First-principles data

Within DFT-r2SCAN, TiFeO3 (Amm2) is found to have a density of 4.310 g/cm³, a mean distance to the nearest neighbour of 1.931 Å, a lattice constant a of 3.014 Å, a lattice constant b of 3.781 Å, a lattice constant c of 10.26 Å and a mean distance from the Ti site to its 6 nearest neighbours of 1.980 Å. In experiments on TiFeO3 (ilmenite, R-3), the density is 4.7 g/cm³ (from specific gravity).

Within DFT-r2SCAN, Rb2YScSe3S (Pm) is found to have a volume of 28.3 Å³ per atom.

Nb2TiAlC2 (P63mc) was studied in DFT-PBEsol, where its formation energy equals -0.72 eV per atom.

HgCu₂GeTe₂SSe (#8) (+2.4% axial strain along [001] at fixed cross-section) was studied in DFT-PBEsol, where its density of states within about 0.2 eV of the Fermi level equals 0.110 states/eV per atom, its energy relative to the unstrained cell equals 4.181 meV/atom and its uniaxial stress, positive in tension equals 2.244 GPa.

Hg₂Cd₃Se₅ (#160) was studied in DFT-r2SCAN, where its density equals 6.461 g/cm³, its mean distance to the nearest neighbour equals 2.662 Å, its lattice constant a equals 4.354 Å, its lattice constant c equals 53.23 Å and its mean distance from the Se site to its 4 nearest neighbours equals 2.665 Å.

Within AM05, CsCl₂ (#139) (-1.5% axial strain in the [100] direction) is found to have a static dielectric constant of 10.3.

ZrSc₂MgO₆ (#146) was studied in evGW0@r2SCAN, where its calculated smallest direct gap equals 7.105 eV.

WNbS₂Te₂ (#156) was studied in rVV10, where its lowest optical phonon at the zone centre (negative if imaginary) equals 19.28 cm⁻¹.

Within LC-ωPBE, anticotunnite lithium oxide (+1.6% axial strain in the [100] direction) is found to have a calculated smallest direct gap of 13.23 eV.

BiKO₂ (#15) was studied in DFT-HSE06, where its calculated band gap equals 2.72 eV.

Sn₃SeTeS (#5) was studied in DFT-HSE06 (remark: doubtful: the cells may differ in a second way, such as a distortion that only some of them made, so their differences needn't come from the stated change), where its volume equals 28.4 Å³ per atom.

Within DFT-PBEsol, Cu2Ga3 (P-3m1) is found to have a volume of 14.9 Å³ per atom.

Within DFT-PBEsol, ZnMg₄S₅ (#119) is found to have a lowest optical phonon at the zone centre (negative if imaginary) of 64.56 cm⁻¹, a mean electronic relative permittivity of 4.484, a long-wavelength refractive index (mean over directions) of 2.118 and a birefringence (extraordinary less ordinary index) of -0.026.

Within DFT-r2SCAN, trigonal barium disilicide (#164) (at 2 GPa) is found to have a lattice constant a of 4.021 Å, a lattice constant c of 5.284 Å, a density of 4.343 g/cm³, a mean distance to the nearest neighbour of 2.700 Å, a shortest distance from Ba to its first shell of neighbours of 3.281 Å and a longest distance from Ba to its first shell of neighbours of 3.281 Å. Experiment gives BaSi2 (P-3m1) at ambient pressure a = 4.065, c = 5.347 Å (polycrystal, powder XRD). Experiment gives BaSi2 (high-pressure form, EuGe2 type, P-3m1) a density of 4.26 g/cm³.

Within DFT-r2SCAN, MgRbSbI₆ (#149) is found to have a volume of 46.3 Å³ per atom.

Within DFT-r2SCAN, AuAgRh₂Hf₈ (#139) (-2% equibiaxial strain in (110)) is found to have a lowest optical phonon at the zone centre (negative if imaginary) of 57.54 cm⁻¹.

Fr4Na4Te3Se (I4mm) (+1% uniaxial strain along [110]) was studied in DFT-r2SCAN (remark: without LO-TO splitting), where its highest zone-center phonon frequency equals 184 cm⁻¹.

Zn₄NbTi (#216) was studied in DFT-PBEsol, where its volume equals 14.4 Å³ per atom.

GaZr₃ (#194) was studied in DFT-HSE06, where its elastic constant C33 equals 201.9 GPa, its elastic constant C44 equals 59.88 GPa, its Poisson's ratio (Hill average) equals 0.291, its longitudinal speed of sound in a polycrystal equals 4.989 km/s, its transverse speed of sound in a polycrystal equals 2.708 km/s and its elastic Debye temperature equals 327.8 K.

MgSrBa₂S₄ (#10) was studied in DFT-r2SCAN, where its hole mass (harmonic mean over directions) equals 0.586 m_e.

Within DFT-HSE06, HgCd₃S₂Te₂ (#156) is found to have a calculated band gap of 0.52 eV.

Within evGW@r2SCAN, Mg₂Sr₃BaAs₄ (#8) is found to have a calculated smallest direct gap of 1.796 eV.

NiCu₂Ba (#160) was studied in PET-OMat-S (machine-learned potential), where its volume equals 21.0 Å³ per atom.

Mo₂W₂Si₇Ge (#107) was studied in DFT-PBEsol, where its volume equals 13.5 Å³ per atom.

Within PET-OMat-S (machine-learned potential), GaCoGe (#216) is found to have a volume of 15.1 Å³ per atom.

Within r2SCAN+rVV10, Ga2InAsS3 (Cm) (remark: doubtful: it includes the strain energy of another functional's geometry) is found to have a formation energy of -0.69 eV per atom.

chalcopyrite MgSiP2 (I-42d) (+3% uniaxial strain along [100]) was studied in DFT-PBEsol (remark: without LO-TO splitting), where its highest zone-center phonon frequency equals 482 cm⁻¹.

Ta2WTiC4 (Cmmm) was studied in DFT-r2SCAN, where its lattice constant a equals 6.235 Å, its lattice constant b equals 8.799 Å, its lattice constant c equals 3.114 Å, its density equals 12.47 g/cm³ and its mean distance to the nearest neighbour equals 2.196 Å.

Fe₂CaS₄ (#87) was studied in DFT-PBEsol, where its volume equals 18.9 Å³ per atom.

SnZnNa₂Cl₆ (#146) (constrained to the Na₂CdSnCl₆ lattice) was studied in DFT-PBEsol, where its lowest optical phonon at the zone centre (negative if imaginary) equals 49.89 cm⁻¹.

CaAl₂S₄ (calcium thioaluminate) (#111) was studied in DFT (LDA), where its mean electron effective mass equals 0.32 electron masses.

Ag₂CaGeS₄ (#23) was studied in DFT-r2SCAN (remark: without LO-TO splitting), where its highest zone-center phonon frequency equals 387 cm⁻¹.